Calculated properties

rhombohedral magnesium cadmium zinc oxide (Mg2CdZn3O6) (R3)
functional: SevenNet-0 (machine-learned potential)
formation energy per atom: -1.79 eV/atom

Ta2N (P-31m)
functional: DFT-PBEsol
formation energy per atom: -1.07 eV/atom
expt.: formation enthalpy -270.7 kJ/mol, or -0.9352 eV/atom (298.15 K, combustion bomb calorimetry)

monoclinic RuCoPdNiSi8 (Cm)
functional: WC
remark: doubtful: it includes the strain energy of another functional's geometry
formation energy per atom: -0.40 eV/atom

Ga2NAs (P3m1)
functional: DFT-PBEsol
formation energy per atom: -0.10 eV/atom